First-principles data

compound; space group; case; method; remark; result; observed
MgGa2GeN4; Pmm2; -; LDA; -; computed smallest direct gap 1.185 eV; -
Cd3S2Se; Immm; -; HSE06; doubtful; computed smallest direct gap 0.839 eV; -
In3Ga5As8; R3m; on the lattice of In3Ga5P8; PBE0-1/3+SOC; -; computed smallest direct gap 2.242 eV; -
Na3Ag2AuF6 (sodium silver gold fluoride); C2/m; +1.6% biaxial strain in the (001) plane; r²SCAN+D3(BJ)-ATM; -; computed smallest direct gap 2.457 eV; -
ordered FrNaTe0.75Se0.25; I4mm; +3% uniaxial strain along [110]; GGA-PBEsol; -; computed smallest direct gap 1.682 eV; -
ordered Cd0.6Zn0.4S0.8Se0.2; R3m; -1.5% uniaxial strain along [11-20]; HSE06; -; "computed smallest direct gap 1.666 eV; total energy per atom referenced to zero strain 1.033 meV per atom; longitudinal stress in uniaxial tension (+) or compression (−) -0.930 GPa"; -
Mg4Zn3O7 (magnesium zinc oxide); I4/mmm; -4.5% biaxial strain in the (001) plane; GGA-PBEsol; -; computed smallest direct gap 2.881 eV; -
CaCl2-type germanium dioxide; -; at 4.5 GPa; WC; -; computed smallest direct gap 1.939 eV; GeO2 (rutile, P42/mnm) at ambient pressure: band gap = 4.68 eV (10 K, optical absorption)
Ca2PbTe3 (calcium lead telluride); P-3m1; -; mTASK; -; computed smallest direct gap 3.029 eV; -
TiRhP (titanium rhodium phosphide); F-43m; -; HLE17; -; computed smallest direct gap 1.847 eV; -
zinc oxide (ZnO); -; +1.6% biaxial strain in the (11-20) plane, other dimensions held; DD-r²SCANH; -; computed smallest direct gap 2.576 eV; unstrained ZnO (P63mc): band gap = 3.37 eV (300 K)
zinc silicate phase III; -; +4.5% shear strain between [001] and [010]; r²SCAN; -; computed smallest direct gap 3.360 eV; unstrained Zn2SiO4 (willemite, R-3): band gap = 5.4 eV
MgSnF6; Fm-3m; at 8 GPa; LC-ωPBE; -; computed smallest direct gap 14.04 eV; -
MgPb7SSe7; P3m1; -; M05-2X; doubtful: the cells may differ in a second way, such as a distortion that only some of them made, so their differences needn't come from the stated change; computed smallest direct gap 4.032 eV; -
Hf2N2Se; Immm; -; HSE03; -; computed smallest direct gap 2.699 eV; -
Li6YLuAs4 (lithium yttrium lutetium arsenide); C2/m; +2% biaxial strain in the (100) plane; rVV10; doubtful: the gap is so narrow that the bands may be crossed or inverted; computed smallest direct gap 0.133 eV; -